- ZrV₃Si₂Ge₂ (space group No. 6): PBE near-Fermi-level density of states (DOS, window half-width ≈ 0.2 eV) 0.842 states/eV per atom
- ordered Sn₀.₂Si₀.₈C (space group No. 156), +1.5% biaxial strain in the (0001) plane, other dimensions held: PBEsol mean nearest-neighbour (NN) spacing 1.914 angstrom, minimum first-shell distance around Sn 2.066 angstrom, distance from Sn to its farthest first-shell neighbor 2.199 angstrom
- MgCu₃O₄ (space group No. 156): PET-OMat-S (machine-learned potential) min. optical phonon freq. at Γ (imag. as negative) 54.40 1/cm
- Al₂SbBr (space group No. 8): MACE-MPA-0 (machine-learned potential) (remark: doubtful: it includes the strain energy of another functional's geometry) ΔEf -0.20 eV per atom
- NiO (space group P42/mmc), -2% uniaxial strain along [100]: LDA (remark: without LO-TO splitting) highest phonon wavenumber at q = 0 (without LO–TO splitting) 693 1/cm [measured: unstrained NiO (R-3m): highest zone-centre phonon 398.6 cm⁻¹ (295 K, infrared reflectivity)]
- NaLa2FeO6 (space group R-3), +1% biaxial strain in the (11-20) plane: SevenNet-0 (machine-learned potential) strain energy -0.024 meV/atom, average in-plane normal stress (+ tensile, − compressive) 0.479 GPa
- NaAgCl₂ (space group No. 123), +2.4% biaxial strain in the (110) plane, other dimensions held: PBE strain energy 5.476 meV/atom, average in-plane normal stress (+ tensile, − compressive) 1.484 GPa
- NbMoN₂ (space group No. 164): PBEsol near-Fermi-level density of states (DOS, window half-width ≈ 0.2 eV) 0.383 states/eV per atom, mean carrier speed at the Fermi energy 6.108 10⁵ m/s